Computed values

Q: What does HSE give for TiPdGe [F-43m] (-0.75% biaxial strain in the (110) plane)?
A: The V/N is 17.0 Å³/atom.
In experiments on unstrained TiPdGe (P-62m), the volume is 15.52 Å³/atom (293 K, diffraction).

Q: What does r²SCAN give for orthorhombic Ba2MgS3 [Immm]?
A: The V/N is 27.9 Å³/atom.

Task: estimate the LDA result for trigonal CaInGeH [P3m1].
Answer: V/N 18.7 Å³/atom

Task: estimate the LDA result for fluorite-type cobalt disilicide [Fm-3m] (+2% biaxial strain in the (111) plane).
Answer: V/N 12.6 Å³/atom
When unstrained CoSi2 (Fm-3m) is measured, the volume is 12.87 Å³/atom (diffraction).

Task: estimate the PET-MAD-S 1.6+D3(BJ) (machine-learned potential) result for trigonal Mg3CdZn2S6 [P3m1].
Answer: V/N 21.7 Å³/atom

Task: estimate the HISS result for tetragonal BeAg2GeSe4 [I-42m].
Answer: V/N 22.9 Å³/atom

Task: estimate the HSE result for orthorhombic aluminum niobate [Cmmm].
Answer: V/N 10.2 Å³/atom

Q: What does MACE-MPA-0 (machine-learned potential) give for Ta5Mo [P4/mmm]?
A: The V/N is 17.8 Å³/atom.

Q: What does GGA-PBEsol give for CuAu-type InGaAs2?
A: The V/N is 25.4 Å³/atom.

Q: What does HSE give for tetragonal AgCd2InO4 [I-42m]?
A: The V/N is 16.5 Å³/atom.

Q: What does rVV10 give for monoclinic HfZrSe2Te2 [Cm] (-1.5% biaxial strain in the (100) plane)?
A: The V/N is 28.1 Å³/atom.

Q: What does PET-MAD-S 1.6 (machine-learned potential) give for rhombohedral Al2B3N5 [R3m]?
A: The V/N is 7.7 Å³/atom.